crystal	symmetry	system	functional	remark	result	measured
CaLaCu2As2	P-3m1	-	r2SCAN	-	near-Fermi-level density of states (DOS, window half-width ≈ 0.2 eV) 0.313 states/eV per atom	-
MgVGe	P4/nmm, no. 129	at 4 GPa	r2SCAN	-	volume per atom 16 Å^3/atom	-
TaCoPtZn	I-4m2	-	HSE06	-	min. optical phonon freq. at Γ (imag. as negative) 138.4 cm^-1	-
ZnCdSn₂P₂As₂	C2, no. 5	-	HISS	-	theoretical bandgap energy 1.3 eV	-
RbKPdBr₄	Pmmm, no. 47	at 6 GPa	HSE06	without LO-TO splitting	highest phonon wavenumber at q = 0 (without LO–TO splitting) 271 cm^-1	-
NaKS	F-43m	-	HSE06	-	theoretical bandgap energy 3.3 eV	-
Ba₂ScO₃Cl	P4/nmm, no. 129	-	PBEsol	-	low-frequency dielectric constant 18	-
Heusler LiIrGa₂	-	-	r2SCAN	-	electron-phonon resistivity at 300 K 18 micro-ohm cm	-
MgHf2	C2/m	-	mBEEF	-	volume per atom 22 Å^3/atom	-
zircon-type scandium vanadate	I4₁/amd, no. 141	at 2 GPa	MACE-MPA-0 (machine-learned potential)	without LO-TO splitting	highest phonon wavenumber at q = 0 (without LO–TO splitting) 910 cm^-1	ScVO4 (I41/amd) at ambient pressure: highest zone-centre phonon 914.2 cm⁻¹ (powder, Raman)
Nb₅Mo	Cmmm, no. 65	-	PET-OMat-S (machine-learned potential)	-	volume per atom 18 Å^3/atom	-
TiVRhGa	F4̄3m, no. 216	-	r2SCAN+D3(BJ)	-	net magnetization 0.7 μ_B/atom	-
YCuSn	P63mc	on the lattice of ZrCuSn	HSE06	-	min. optical phonon freq. at Γ (imag. as negative) 123.2 cm^-1	-
MgTi₅	P6̄m2, no. 187	at 10 GPa	r2SCAN+D3(BJ)-ATM	-	near-Fermi-level density of states (DOS, window half-width ≈ 0.2 eV) 0.809 states/eV per atom	-
barium zincate (BaZnO₂)	P3₁21, no. 152	-	HISS	-	theoretical minimum direct band gap 4.791 eV	-
ReSeTe	Pm, no. 6	-	r2SCAN+D3(BJ)	-	average Re-site bond length (6 nearest neighbors) 2.622 angstrom	-